Simulation summary

SrLa2 (space group P-3m1); DFT-PBEsol; elastic constant C13 6.96 GPa; elastic constant C33 44.47 GPa; elastic constant C44 8.33 GPa; Poisson's ratio (Hill average) 0.280; longitudinal speed of sound in a polycrystal 2.612 km/s; transverse speed of sound in a polycrystal 1.443 km/s
Al2GaN3 (space group C2/m, No. 12), point defect O(N) (site 1 of 4), 1-in-18 replacement; MACE-MPA-0 (machine-learned potential); substitution energy -2.61 eV
fcc Co; DFT (LDA); net moment 1.59 μB/atom; vs measured: saturation moment per atom = 1.7 μB (fcc, bulk phase value)
AuPd2Sc3Mg3, (10-10) film, ≈12-Å-thick layer with the outermost Mg substituted by Ca, indices in the ordered crystal's lattice basis; DFT-HSE06; work function 3.28 eV
CuPdSr2As2 (space group P-6m2, No. 187); HSEsol (remark: doubtful); density of states within about 0.4 eV of the Fermi level 0.204 states/eV per atom
NiCoFe14 (space group I4/mmm, No. 139); rSCAN; volume 11.5 Å³/atom
AlPtHf (space group P31m, No. 157), neutral point defect V(Al), 27-atom host supercell, chemical potentials taken from the elemental phases; DFT-r2SCAN; defect formation energy 2.50 eV
WZ GaAs, point defect Sb(As), 1-in-24 replacement; DFT-PBEsol; calculated widest gap near the Fermi level 0.367 eV; calculated gap between filled and empty levels 0.367 eV; vs measured: undoped GaAs (F-43m): band gap = 1.42 eV (300 K, bulk)
Pd4Te(001) surface (space group P-42_1c, No. 114), 5.7 Å slab; rVV10 (remark: doubtful: it includes the strain energy of another functional's geometry); surface energy 1.18 J/m2
Cu2GeSSe2 (space group Cmc2_1, No. 36); BLYP (remark: doubtful: it includes the strain energy of another functional's geometry); energy of formation -0.17 eV/atom
In2Ag2AuPd2(100) surface (space group C2/m, No. 12), 9.1 Å slab; DFT-PBEsol; calculated band gap 0.00 eV
Ni2CaP4(010) surface (space group Fddd, No. 70), 9.2 Å slab; DFT-PBEsol; density of states within about 0.2 eV of the Fermi level 0.463 states/eV per atom
famatinite-type Cu3SbSe4, point defect Te(Sb), 1-in-4 replacement; PET-OMat-S (machine-learned potential); substitution energy 0.82 eV
ordered PbSe0.5Te0.5(11-20) surface (space group R3m, No. 160), 6.5 Å slab; DFT-HSE06; calculated smallest direct gap 1.586 eV; vs measured: bulk PbSe0.5Te0.5 (alloy, Fm-3m): band gap = 0.3 eV (300 K, optical gap)
Ag4SiSe4 (space group Cm, No. 8); MACE-MPA-0 (machine-learned potential); shear modulus (Hill average) 11.44 GPa; Young's modulus (Hill average) 31.14 GPa; Poisson's ratio (Hill average) 0.361; longitudinal speed of sound in a polycrystal 2.933 km/s; transverse speed of sound in a polycrystal 1.367 km/s; elastic Debye temperature 160.3 K
ZnAu2Pt (space group I-4m2, No. 119), point defect Co(Pt), 1-in-8 replacement; BEEF-vdW; density of states within about 0.4 eV of the Fermi level 0.340 states/eV per atom; spin polarisation near the Fermi level -23.57 %; net spin moment of the cell 1.344 μB; largest spin moment on one atom 1.516 μB
Ba3Ag4Sn2 (space group C2/m), (010) surface, 9.6 Å film; HISS; work function 3.31 eV
NiCuK2F6 (space group I4/mmm, No. 139), point defect Sr(K), 1-in-6 replacement; DFT-r2SCAN; largest spin moment on one atom 1.734 μB
Sn2ZrTe2Se4 (space group Cm, No. 8); DFT-PBEsol; density of states within about 0.4 eV of the Fermi level 0.329 states/eV per atom
Hf3S3Se2Te (space group R3, No. 146), sheet, 1 ML; HLE16 (remark: doubtful); electron affinity 6.03 eV
PtPd4Se8 (space group R-3m), Mo substituting for Pd (site 1 of 2), 25% Mo; DFT-r2SCAN; lattice constant a 7.228 Å; lattice constant c 18.15 Å; change in volume per atom -2.925 %
Ni2PtMnN (space group P4/mmm, No. 123), point defect Fe(Mn), 1-in-8 replacement; DFT-HSE06; net spin moment of the cell 13.26 μB; largest spin moment on one atom 3.567 μB
VCoO4 (space group C2/m, No. 12), point defect Sn(V), 1-in-6 replacement; DFT-HSE06 (remark: doubtful); substitution energy 5.42 eV
SrGe2As2 (space group R-3m, No. 166), sheet, 1 ML; MGGAC; ionization energy 5.10 eV